Computed values

When In2Al5 in C2/m ((100) plane strained biaxially by -0.5%) is calculated with LDA, the theoretical E_g is 0.00 eV.

Experiment gives unstrained BiPO4 (P21/c) a band gap of 3.92 eV (powder, diffuse reflectance). We ran HSE06@PBE on BiPO4 in Cmcm ((010)-plane biaxial strain: +2.25%, cell clamped out of plane) and found that its theoretical E_g is 5.21 eV.

We ran r2SCAN on sinoite (Si2N2O) ((100)-plane biaxial strain: +3%, cell clamped out of plane) and found that its theoretical E_g is 4.95 eV.

We ran HSE06@PBE on CsKPb2Cl6 in P4/mmm (on the lattice of CsKSn2Cl6) and found that its theoretical E_g is 2.20 eV.

In the lab, LiZnN (F-43m) shows a band gap of 1.98 eV (photoacoustic spectroscopy). We ran r2SCAN0 on LiZnN in P4/nmm and found that its theoretical E_g is 3.27 eV.

When ZrSiC2 in P6_3mc ((10-10) plane strained biaxially by -1%) is calculated with HSE06@PBE (remark: doubtful: the k-points may have missed a band edge, or a crossing of bands), the theoretical E_g is 1.39 eV.

We ran PW91 on YAlO3 in R-3c and found that its theoretical E_g is 5.05 eV.

When SrSnO3 (Pnma) is measured, the band gap is 3.93 eV. When cubic perovskite SrSnO3 is calculated with GW (G0W0 from PBE), the theoretical E_g is 2.42 eV.

When VSnTe4 in P2/m ([100]–[010] shear strain: +0.75%) is calculated with rVV10, the theoretical E_g is 0.00 eV.

When ordered Ge0.25Si0.75 in Pmc2_1 is calculated with LDA, the theoretical E_g is 0.19 eV.

We ran HSE06 on Ca3ZnO4 in Pm-3m and found that its theoretical E_g is 2.20 eV.

When In2PAs in P-4m2 (at 0.5 GPa) is calculated with PBEsol (remark: doubtful: the gap is so narrow that the bands may be crossed or inverted), the theoretical E_g is 0.13 eV.